DFT results

formula & symmetry & case & functional & remark & result & experiment \\
\hline
Ga7AlSe8 & P3m1 & - & rSCAN & doubtful: it includes the strain energy of another functional's geometry & heat of formation -0.71 eV per atom & - \\
Hf4Fe3Rh & P4/mmm & - & HSE06 & - & calculated E_gap 0.00 eV & - \\
HfCs2Br5I & I4mm & -2% (110) biaxial strain & LAK & doubtful & CBM effective mass 1.56 m_0 & - \\
Pb3Cd3LaCe & P-4m2 & - & SevenNet-0 (machine-learned potential) & - & V/N 28.1 Å³ per atom & - \\
C13H16Ru & P-1 & under an applied pressure of 2 GPa & r2SCAN0 & - & calculated E_gap 5.08 eV & - \\
W2Ta & Fd-3m & - & PET-OMat-S (machine-learned potential) & - & bulk elastic modulus 244 GPa & - \\
Ag2RaSiSe4 & I222 & - & PET-MAD-S 1.6 (machine-learned potential) & doubtful: it relaxed to a cell whose proportions differ from the given one's by over 8%; without LO-TO splitting & highest-frequency Γ mode without LO–TO splitting 389 cm⁻¹ & - \\
SnGaZnSb3 & Imm2 & - & PET-OMAD-S (machine-learned potential) & - & min. optical phonon freq. at Γ (imag. as negative) 32.34 cm⁻¹ & - \\
CdLaCsTe3 & Cmcm & - & HSE06 & - & lattice parameter a 4.689 angstrom; b 17.22 angstrom; lattice parameter c 12.27 angstrom; density 5.143 g/cm³; ⟨d_NN⟩ 3.086 angstrom; shortest center-to-vertex distance in the Cd coordination polyhedron 2.812 angstrom & a = 4.639, b = 16.702, c = 12.168 Å (293 K, diffraction, on the paper's own axes), density 5.404 g/cm³ (orthorhombic, calculated from X-ray cell) \\
YKRb2F6 & Fm-3m & - & LDA & - & V/N 18.7 Å³ per atom & - \\
K2InBr4Cl & I4mm & - & PET-OMat-S (machine-learned potential) & - & heat of formation -1.48 eV per atom & - \\
C31H19N3 & Cc & - & LDA & - & calculated E_gap 2.18 eV & - \\
GaAlO3 & C2/c & +0.8% (001) biaxial strain & r²SCAN & - & lattice parameter a 9.423 angstrom; b 8.546 angstrom; lattice parameter c 4.982 angstrom; density 4.848 g/cm³; ⟨d_NN⟩ 1.851 angstrom; shortest center-to-vertex distance in the Ga coordination polyhedron 1.820 angstrom & - \\
Mo2VPd2Se10 & P-3m1 & - & rVV10 & - & density 6.414 g/cm³; ⟨d_NN⟩ 2.569 angstrom; lattice parameter a 3.570 angstrom; lattice parameter c 29.21 angstrom; ⟨d⟩ from the Pd site to its 6 NNs 2.535 angstrom & - \\
Rh3Zr2Hf & Immm & -1.5% (001) biaxial strain & OFR2 & - & V/N 17.3 Å³ per atom & - \\
Sr4N2FI & R-3m & lattice parameters set to Sr4N2FBr values & AM05 & - & calculated lowest direct band-gap energy E_dir 1.938 eV & - \\
LiSb3O4Cl2 & Amm2 & - & B1WC & - & calculated lowest direct band-gap energy E_dir 3.478 eV & - \\
Hf6NO & P3 & - & MACE-MPA-0 (machine-learned potential) & - & heat of formation -1.22 eV per atom & - \\
Mn3Si & Pm-3n & - & LAK & - & calculated E_gap 0.00 eV & Mn3Si (Fm-3m): band gap 0 eV (metallic, no gap) \\
Ga3Co3Fe3Ti2Hf & Imm2 & - & HSE06 & - & heat of formation -0.18 eV per atom & - \\
HfCu4Zn & F-43m & -1.5% uniaxial strain along [110] & AM05 & - & D(E) averaged from about 0.2 eV below to about 0.2 eV above E_F 0.196 states/eV per atom & - \\
α-SnSe & Pnma & +2.25% shear strain between [100] and [001] & rev-vdW-DF2 & - & CBM effective mass 0.16 m_0 & - \\
Pt3TcO6 & Cmmm & -1.5% (010) biaxial strain & r2SCAN+SOC & - & V/N 11.2 Å³ per atom & - \\
Ti5Co4Ta & P4/mmm & - & PBEsol & - & D(E) averaged from about 0.2 eV below to about 0.2 eV above E_F 1.093 states/eV per atom & - \\